First-principles data

- InMgZr2 in Pmmm: LAK volume per atom 23.0 A^3/atom
- Ti3Mo2Ge3C8 in P3m1: hybrid DFT (HSE06) volume per atom 12.5 A^3/atom
- Fe3GaSi2 in P6/mmm, -1.6% biaxial strain in the (0001) plane: PET-OMat-S (machine-learned potential) volume per atom 13.2 A^3/atom
- PtTi in P2_1/m: MACE-MPA-0 (machine-learned potential) (remark: doubtful) volume per atom 15.6 A^3/atom; vs measured: PtTi (Pm-3m): volume = 16.26 Å³/atom (diffraction)
- CoCrNi3 in Cm: PET-OMat-S (machine-learned potential) volume per atom 10.8 A^3/atom
- Ca3La2 in C2/m: PET-MAD-S 1.6 (machine-learned potential) volume per atom 40.2 A^3/atom
- BaGeNiSn2 in I4mm: WC volume per atom 23.1 A^3/atom
- SrAgZnGa in Cm: PET-MAD-S 1.6 (machine-learned potential) volume per atom 23.6 A^3/atom
- O8Pb2Ti3 in C2/m: DFT (r2SCAN) volume per atom 13.9 A^3/atom
- Ge2SSe2Te in Cm: HSE06+D3(BJ) volume per atom 28.4 A^3/atom
- AuTa in Cmmm: HSEsol volume per atom 16.9 A^3/atom
- Cu2O2Sr in I4_1/amd, -2% uniaxial strain along [001]: TM volume per atom 14.3 A^3/atom
- GaN3Sc2 in Immm: DFT-PBEsol volume per atom 10.6 A^3/atom
- Cd2STe in P-4m2, +1.2% uniaxial strain along [100]: PET-MAD-S 1.6 (machine-learned potential) volume per atom 30.1 A^3/atom
- AlAsInP in P3m1: DFT-PBEsol volume per atom 24.1 A^3/atom
- Nb2C in P-3m1: SevenNet-0 (machine-learned potential) volume per atom 14.3 A^3/atom
- AlN4Sc2Y in P3m1: LDA+SOC volume per atom 13.3 A^3/atom
- Ba2O3Sc in Immm, -0.75% uniaxial strain along [001]: DFT (r2SCAN) volume per atom 18.4 A^3/atom
- ZrSSe in P3m1, +2% biaxial strain in the (0001) plane: PET-MAD-S 1.6+D3(BJ) (machine-learned potential) volume per atom 24.8 A^3/atom
- CdI2-type O2Pt: r2SCAN+D3(BJ) volume per atom 11.5 A^3/atom
- AsCaClMg in R-3m: rVV10 volume per atom 24.7 A^3/atom
- AsGaInSb in P3m1, +0.75% biaxial strain in the (11-20) plane: PBE0+SOC volume per atom 29.0 A^3/atom
- Ga2N7Sc2Y3 in I4/mmm: SevenNet-l3i5 (machine-learned potential) volume per atom 12.8 A^3/atom
- antiperovskite OSnSr3 in Pm-3m, -0.8% uniaxial strain along [001]: MACE-MPA-0+D3(BJ) (machine-learned potential) volume per atom 26.4 A^3/atom
- Ni3PtSi8 in Pm-3m: LAK volume per atom 14.0 A^3/atom
- As3Ga5P2 in I-4m2: hybrid DFT (HSE06) volume per atom 21.9 A^3/atom
- NiCu3 in P4/mmm: DFT-PBEsol volume per atom 11.0 A^3/atom
- Au2ErGa2Sr in P-3m1: DFT (r2SCAN) volume per atom 22.7 A^3/atom
- CdP2Si chalcopyrite, at 0.5 GPa: DFT-PBEsol volume per atom 20.8 A^3/atom
- MgP4 in P2_1/c: PBEsol+D3 volume per atom 19.0 A^3/atom; vs measured: volume = 19.46 Å³/atom (diffraction)
- NbPdSi in Pnma: DFT-PBEsol volume per atom 14.8 A^3/atom
- Hg3S2Se in Pmn2_1: Stillinger-Weber (force field) volume per atom 26.1 A^3/atom